Sr2CuInO3S (space group P4/nmm, no. 129) by r2SCAN -> degree of elongation of the equilibrium particle shape 1.11, Wulff shape flatness 1, Wulff area fraction of the main facet family 76 %, average surface energy γ_avg of the Wulff particle 0.75 J/m^2, formation energy of a 5 nm nanoparticle -1.949 eV/atom, Wadell sphericity of the Wulff polyhedron 0.90
ZrMoAl6(111) (space group P4/mmm, no. 123) by r2SCAN -> surface energy 1.6 J/m^2
Ti8W2Ir (space group C2/m, no. 12), non-spin-polarized by r2SCAN -> atomic volume 16 Å3/atom
MgSnF6 (space group R-3, no. 148) by r2SCAN+U, scaled to measurement -> r²SCAN+U emission energy E_em of Mn²⁺ 2.19 eV
Nd2GeP(010) (space group Cmcm, no. 63) by the study of adsorption in HSE06 (starting from r2SCAN's structures) -> ΔE_O* (HSE06) -1.19 eV, ΔE_S* (HSE06) -1.95 eV, HSE06 adsorption energy of O relative to that of S 0.76 eV
Na(O2)2 (space group P2/m, no. 10) by HSE06 -> computed electronic band gap 1.6 eV
wurtzite-derived Mg2PN3 by a calculation of effective masses (r2SCAN on HSE06's structure, without spin-orbit coupling) -> energy separation between the highest and second-highest valence bands at the VBM k-point 0.01 eV
RbGdO2 (space group R-3m, no. 166) by r2SCAN -> bulk modulus K 83 GPa
Y8Al7CrO24 (space group P-1, no. 2) by r2SCAN0 -> atomic volume 10 Å3/atom
Tl16Hg7TaTe16 (space group P1, no. 1) by r2SCAN+rVV10 -> mass density 8.58 g/cm3, energy relative to competing phases 56 meV/atom, cohesive energy (E_coh) 2.52 eV/atom, density of states at the Fermi level 0.00 per eV per atom
PbMg18Hg17S36 (space group C2) by r2SCAN -> elastic shear modulus 15 GPa, Young's modulus of elasticity 43 GPa
MnMo2Te4 (space group C2/m, no. 12) by HSE06 -> computed electronic band gap 0.8 eV
V2FeB2 (space group P4/mbm, no. 127), Pt at infinite dilution by r2SCAN -> enthalpy of solution of Pt 0.34 eV, solution energy of Pt referenced to its chemical potential at saturation 1.41 eV, Pt impurity relaxation volume Ω_rel 5.2 Å^3
Sc31CrAg32 (space group Im-3m, no. 229) by PBEsol -> bulk modulus K 93 GPa
Cu4HfTe4 (space group R3m, no. 160) by HSE06 -> computed electronic band gap 0.1 eV
CuPS (space group Pnma) by r2SCAN+rVV10 -> mass density 4.10 g/cm3, energy relative to competing phases 4 meV/atom, cohesive energy (E_coh) 3.88 eV/atom
YAu3Ga2 (space group C2/m) by r2SCAN -> formation energy -0.6 eV/atom
HfAu5 (space group C2/m, no. 12) by r2SCAN -> atomic volume 18 Å3/atom
CaF2-type CoSi2 by r2SCAN+rVV10 -> atomic volume 12 Å3/atom; vs experiment: volume = 12.87 Å³/atom (diffraction)
BaMn(PO4)F2(011) (space group P21/c, no. 14) by r2SCAN+U (remark: may be polar) -> surface energy 0.8 J/m^2
ScO (space group Pmmn, no. 59) by r2SCAN -> magnetic moment per atom 0.0 Bohr magnetons per atom
Co15B16As (space group Cm, no. 8) by r2SCAN -> mass density 7.52 g/cm3, energy relative to competing phases 171 meV/atom, cohesive energy (E_coh) 5.51 eV/atom, density of states at the Fermi level 0.36 per eV per atom
YBi2O4Br (space group P4/mmm, no. 123) by r2SCAN+rVV10 -> mass density 7.90 g/cm3, energy relative to competing phases -83 meV/atom, cohesive energy (E_coh) 5.02 eV/atom
Ta3Al2Si4 (space group C2), (010) surface by r2SCAN -> surface energy 2.1 J/m^2
Hg8Se7S (space group F-43m, no. 216) by r2SCAN -> bulk modulus K 49 GPa
SrThV2O8 (space group I-4m2) by r2SCAN -> mass density 5.12 g/cm3, energy relative to competing phases -48 meV/atom, cohesive energy (E_coh) 6.53 eV/atom
CaCe2PN5 (space group I4/mcm, no. 140) by r2SCAN -> elastic shear modulus 80 GPa, Young's modulus of elasticity 207 GPa
ZrVW (space group Imma) by r2SCAN -> elastic shear modulus 49 GPa, Young's modulus of elasticity 135 GPa
Cu2MoO5 (space group C2/m, no. 12) by r2SCAN -> degree of elongation of the equilibrium particle shape 1, Wulff shape flatness 2.28, Wulff area fraction of the main facet family 41 %, average surface energy γ_avg of the Wulff particle 0.44 J/m^2, formation energy of a 5 nm nanoparticle -1.345 eV/atom, Wadell sphericity of the Wulff polyhedron 0.81
La2Ti2O7(001) (space group P21, no. 4) by r2SCAN+rVV10 -> CBM depth below vacuum (semi-local functional) 3.62 eV, IE (semilocal DFT) 6.91 eV
NaTa3O8 (space group Ibam, no. 72), neutral oxygen vacancy (VO), at the O-rich extreme by r2SCAN -> defect formation enthalpy ΔH_f 4.6 eV
Dy3P2 (space group P-3m1, no. 164) by rev-vdW-DF2 -> formation energy -1.3 eV/atom